{"formula": "cubic potassium fluorosilicate", "xc": "PET-OMat-S (machine-learned potential)", "volume per atom [Å^3/atom]": 16, "measured": "volume 14.99 Å³/atom (diffraction)"}
{"formula": "TaMo3C4", "sg": "Pm-3m", "case": "on the lattice of TaTi3C4", "xc": "r2SCAN meta-GGA", "calculated energy gap [eV]": 0.0}
{"formula": "KMoTl2F6", "sg": "Fm-3m, no. 225", "xc": "DFT (PBE)", "a-axis length [Å]": 9.199, "calculated density [g/cm3]": 5.613, "average nearest-neighbor distance [Å]": 2.351, "measured": "a = 8.97 Å (powder, X-ray diffraction), density 6 g/cm³ (elpasolite, powder)"}
{"formula": "AuSn3", "sg": "Pm-3m", "xc": "DFT (PBEsol)", "E_form [eV per atom]": 0.0}
{"formula": "sinoite (disilicon dinitride oxide)", "case": "uniaxial ε_[100] = +2.4%, ε⊥ = 0", "xc": "DFT-LDA", "lowest Γ-point phonon frequency excluding acoustic modes (imaginary reported as negative) [cm^-1]": 181.5, "average electronic part of the relative permittivity": 3.373, "long-wavelength refractive index n∞ averaged over polarisation directions": 1.837, "measured": "unstrained Si2N2O (sinoite, Cmc21): refractive index 1.74 (at 589 nm, least principal value)"}
{"formula": "Fe5CoS6", "sg": "P-3m1", "case": "on the lattice of Fe5CoSe6", "xc": "DFT (PBEsol)", "magnetic moment [Bohr magnetons per atom]": 1.4}
{"formula": "Ag2MnVF7", "sg": "Imma, no. 74", "xc": "PBE+U", "E_form [eV per atom]": -2.4}
{"formula": "Sr2HfGeO6", "sg": "Fm-3m, no. 225", "xc": "MACE-MPA-0 (machine-learned potential)", "incompressibility [GPa]": 165}
{"formula": "MnVAsBi", "sg": "P3m1, no. 156", "xc": "DFT (PBEsol)", "density of states N(E) averaged over approximately EF ± 0.2 eV [states/eV per atom]": 0.611, "mean magnitude of the group velocity on the Fermi surface [10⁵ m/s]": 2.236, "spin polarization near EF [%]": -6.03, "highest spin magnetic moment among all atomic sites [μ_B]": 2.936}
{"formula": "In4Ga4SSe7", "sg": "P3m1", "xc": "PBEsol+D3", "calculated minimum direct energy gap [eV]": 0.468}
{"formula": "CdHgZn2Te4", "sg": "R3m, no. 160", "xc": "DFT (PBEsol)", "remark": "doubtful: the gap is so narrow that the bands may be inverted", "CBM effective mass [m_0]": 0.03}
{"formula": "Al2NP", "sg": "P3m1, no. 156", "case": "(0001) biaxial strain, ε = +2%", "xc": "PBEsol+D3(BJ)", "remark": "without LO-TO splitting", "highest-frequency Γ mode without LO–TO splitting [cm^-1]": 648}